PBE+U gives EuFe6In6 [Immm] a formation energy per atom of 0.04 eV per atom.

DFT-PBEsol gives Au3Pd2Cu2Al2 [P3m1] a DOS within ~0.2 eV of E_F of 0.344 states/eV per atom.

DFT-PBE predicts that a free-standing 2D crystal of Sn2Ge2P2IBr (in-plane strain: +1.5%, biaxial) (remark: doubtful) has a harmonic average of the effective mass of holes over crystal directions of 1.099 m0.

DFT-PBE gives Ca3Pt3CdPb [R-3m] a formation energy per atom of -0.27 eV per atom.

rigid-ion Morse (force field) gives cubic CaZrO3 (at 1.5 GPa) a volume of 13.9 Å^3/atom. As measured, CaZrO3 (Pm-3m) at ambient pressure has a volume of 12.99 Å³/atom (diffraction).

DFT-PBEsol predicts that Cs2Se [P6_3/mmc] has a Voigt–Reuss–Hill shear modulus of 7.48 GPa, a modulus of elasticity (Hill average) of 19.48 GPa, an elastic tensor component C11 of 32.11 GPa, an elastic tensor component C12 of 22.82 GPa and an elastic tensor component C13 of 6.14 GPa.

DFT-HSE06 gives Ga2BAs3 [P3m1] (under biaxial strain of +1% in the (0001) plane) a calculated VBM–CBM gap of 0.51 eV.

EAM (force field) gives PtAu [Pm-3m] a Voigt–Reuss–Hill shear modulus of 32.57 GPa, a modulus of elasticity (Hill average) of 93.22 GPa, a relative total energy (P-6m2 phase taken as zero) of -45.24 meV per atom and a VRH Poisson's ratio of 0.431.

PET-MAD-S 1.6 (machine-learned potential) predicts that Mg3AsH3 [Pm-3m] has a formation energy per atom of -0.08 eV per atom.

vdW-DF2 predicts that CuPt [P4/mmm] (at 4.5 GPa) has a mean Fermi velocity ⟨v_F⟩ of 4.316 10⁵ m/s.

DFT (LDA) predicts that a sheet of TiZrTaSe6 has a WF of 5.35 eV.

PBE+SOC predicts that ordered CuCl0.75Br0.25 [P3m1] has an electron effective mass m* of 0.21 m0.

DFT-PBEsol gives Bi [Im-3m] a DOS within ~0.2 eV of E_F of 0.643 states/eV per atom.

PET-OMAD-S (machine-learned potential) predicts that ordered Mg0.125Zn0.875O [C2/m] (under biaxial strain of -0.5% in the (001) plane) has a volume of 9.6 Å^3/atom.

DFT-PBE predicts that Cr3Mo3CN5 [P3m1] has a total magnetic moment per atom of 0.59 μ_B/atom.

DFT-r2SCAN predicts that ordered Sn0.0625Si0.25Ge0.6875 [Pm] (under biaxial strain of -1% in the (010) plane) has an a of 6.849 Å, a b of 4.020 Å, a c-axis length of 13.01 Å, a crystal density of 4.776 g/cm3, an average nearest-neighbor distance of 2.404 Å and a d_min(Si–first shell) of 2.310 Å.

SevenNet-0 (machine-learned potential) predicts that SnGe [P63/mmc] has a Voigt–Reuss–Hill shear modulus of 9.91 GPa, a modulus of elasticity (Hill average) of 27.59 GPa, a total energy per atom referenced to the wurtzite (B4) structure of 98.50 meV per atom, a VRH Poisson's ratio of 0.392, a polycrystalline longitudinal sound velocity of 2.989 km/s and a transverse elastic wave velocity in the polycrystal of 1.260 km/s.

MS2 gives a free-standing 2D crystal of VSe2 (in the NbSe2 lattice) a maximum local spin moment of 1.050 μ_B.

Stillinger-Weber (force field) predicts that Cd4Hg2STe5 [P3m1] (uniaxial strain ∥ [0001]: -2%) has an elastic strain energy of 2.399 meV per atom and a uniaxial stress (+ tensile, − compressive) of -1.188 GPa.

DFT-PBE predicts that GaAlPSb [R3m] has a lowest Γ-point phonon frequency excluding acoustic modes (imaginary reported as negative) of -53.11 cm-1.

r2SCAN+D3(BJ) predicts that orthorhombic SiSe2 [Ibam] (under biaxial strain of +0.75% in the (001) plane) has an electron effective mass m* of 0.71 m0.

MACE-MPA-0 (machine-learned potential) predicts that MgZn2O3 [P6_3mc] has a volume of 12.3 Å^3/atom.

PBE0 predicts that CdZnSSe [P3m1] (-2.25% biaxial strain parallel to (0001), zero out-of-plane strain) has a calculated VBM–CBM gap of 2.52 eV. As measured, Cd0.5Zn0.5S0.5Se0.5 (wurtzite, P63mc) has a band gap of 2.43 eV (film, 300 K, optical transmission).

MACE-MPA-0 (machine-learned potential) predicts that PtCoNi2B2 [Fmm2] has a formation energy per atom of -0.20 eV per atom.

DFT-PBE predicts that MnWO4 [Cmmm] (no spin) (remark: doubtful: it includes the strain energy of another functional's geometry) has an energy referenced to the solution from a ferromagnetic initial guess of 884.5 meV per Mn atom.

DFT-r2SCAN predicts that zinc blende AlN (remark: without LO-TO splitting) has a top zone-centre optical mode of 669 cm-1. Experiment gives AlN (F-43m) a highest zone-centre phonon of 646 cm⁻¹ (film, infrared spectroscopic ellipsometry).

DFT-PBEsol predicts that CrC [P-6m2] (in the WC lattice) has a DOS within ~0.2 eV of E_F of 0.442 states/eV per atom, a mean Fermi velocity ⟨v_F⟩ of 2.836 10⁵ m/s and a maximum local spin moment of 0.000 μ_B.

DFT-PBE gives ScGa2N3 [P3m1] a crystal density of 4.928 g/cm3, an average nearest-neighbor distance of 1.991 Å, an a of 3.295 Å, a c-axis length of 8.113 Å and a mean distance between the scandium site and the 4 closest atoms of 2.070 Å.

DFT (LDA) gives Pb3HfNb2O9 [Cmmm] a DOS within ~0.4 eV of E_F of 0.303 states/eV per atom.

DFT-PBE predicts that perovskite TiFeO3 [Pnma] (remark: doubtful: it includes the strain energy of another functional's geometry) has a formation energy per atom of -2.12 eV per atom. In experiments on TiFeO3 (ilmenite, R-3), the formation enthalpy is -1231.3 kJ/mol, or -2.5523 eV/atom (298 K).

GW (G₀W₀@PBE) predicts that GeSiO4 [Cmmm] (+3% shear strain between [001] and [010]) has a calculated VBM–CBM gap of 5.03 eV.

TASK predicts that Cd4SSe2Te [P3m1] has an electron effective mass m* of 0.16 m0.